Computed values

BiSbSe2Te, As_Se defect (next to 1 Bi and 2 Sb) in a sheet, 1 in 8
functional: PBE+D3(BJ)
remark: doubtful
work function Φ: 5.51 eV

w-BN [P6_3mc, No. 186], (10-10) facet, 6.6 Å film
functional: PET-OMat-S (machine-learned potential)
surface formation energy: -0.57 J/m2

AgAuF4 [I4/mcm, No. 140], v_F⁰ defect, 24-atom cell, from the pure elements
functional: SevenNet-l3i5 (machine-learned potential)
energy of formation: 2.34 eV

rocksalt SrTe, Zn_Sr defect, 1 in 16
functional: DFT (LDA)
remark: doubtful: it includes the strain energy of another functional's geometry
substitutional energy: 4.61 eV

CdPd5Au3In3Sn3 [P31m, No. 157], far pair
functional: DFT-r2SCAN
remark: doubtful: the cell, or its vacuum, may be too small for this result
pair interaction energy E_int (negative values indicate attraction): 0.126 eV

HfSn2Se6 [C2/m, No. 12], 2D form, 2 layers
functional: optB88-vdW
electron affinity χ: 5.98 eV

γ-InSe [R3m], sheet, 1 layer
functional: r²SCAN+D4
remark: doubtful: it includes the strain energy of another functional's geometry
formation energy: -0.62 eV/atom

W3GeSi5 [Fmm2, No. 42]
functional: DFT-PBE
cell volume per atom: 14.0 Å³ per atom

AlIn3N4 [P3m1, No. 156]
functional: MACE-MPA-0 (machine-learned potential)
cell volume per atom: 14.7 Å³ per atom

cubic perovskite SrSnO3
functional: DFT-PBE
isotropic shear modulus μ (Hill approximation): 88.14 GPa
VRH Young's modulus: 219.6 GPa
C11: 279.2 GPa
C12: 76.59 GPa
C44: 80.32 GPa
polycrystalline Poisson's ratio ν (Hill average): 0.246

ScBiSb2Se6, Cd_Sc defect in a sheet, 1 in 4
functional: DFT-PBEsol
remark: doubtful
work function Φ: 5.84 eV

Ta3Nb4VN8 [Cm, No. 8]
functional: DFT-r2SCAN
length of lattice vector a: 16.23 Å
cell parameter along the b axis: 2.927 Å
c lattice constant: 7.626 Å
volumetric mass density: 10.58 g cm⁻³
average nearest-neighbor distance: 2.187 Å
conventional-cell β: 111.0 degrees

wurtzite GaAs [P6_3mc, No. 186]
functional: GFN1-xTB (tight binding)
cell volume per atom: 24.1 Å³ per atom
expt.: GaAs (F-43m): volume 22.59 Å³/atom (diffraction)

K2SbNbO6 [Fm-3m, No. 225]
functional: DFT-PBE
average high-frequency dielectric constant: 4.923
long-wavelength refractive index n∞ averaged over polarisation directions: 2.219
linear birefringence (e-ray index minus o-ray index): 0.000

CoPtGeSi [Pmc2_1, No. 26]
functional: r²SCAN+rVV10
density of states within about 0.2 eV of the Fermi energy: 0.201 states/eV per atom

Nb [Im-3m], (001) surface, 9.8 Å film
functional: DFT (LDA)
work function Φ: 3.91 eV
expt.: work function 4.02 eV (bcc, single crystal, (001) face)

WMoGe2Si2 [Amm2, No. 38], (010) facet, 9.3 Å film
functional: r²SCAN+SOC
remark: doubtful: it includes the strain energy of another functional's geometry
surface formation energy: 2.01 J/m2

Cs2ClBr [R-3m, No. 166], Se_Br defect, 1 in 7
functional: DFT-PBE
length of lattice vector a: 5.103 Å
c lattice constant: 25.23 Å
average nearest-neighbor distance at the 6-coordinate dopant site: 3.701 Å
relative variation of the volume per atom: 0.317 %

Ga2TeSe [Cm, No. 8], 2D form, 1 layer
functional: PBE+D3
remark: doubtful
electron affinity χ: 3.73 eV

In2AlN2P [Cm, No. 8], v_In⁰ defect (site 3 of 4), 36-atom cell, from the pure elements
functional: DFT-PBEsol
energy of formation: 3.91 eV

Li2MnCoAs2 [P-4m2]
functional: PET-OMat-S (machine-learned potential)
remark: without LO-TO splitting
highest phonon wavenumber at q = 0 (without LO–TO splitting): 335 cm^-1

Na7Al3O8 [P-1], Si substituting for Al (site 2 of 3), 1 in 6
functional: mBJ
calculated widest DOS gap near the Fermi level EF: 4.995 eV
calculated ε(lowest unoccupied) − ε(highest occupied): 0.000 eV

SrZnPF, (100) film, about 8 Å thick, with Mg for the outermost Zn
functional: optB88-vdW
ionisation energy: 3.73 eV

CuGaSeTe [I2_12_12_1, No. 24]
functional: DFT (LDA)
length of lattice vector a: 5.722 Å
cell parameter along the b axis: 5.734 Å
c lattice constant: 11.36 Å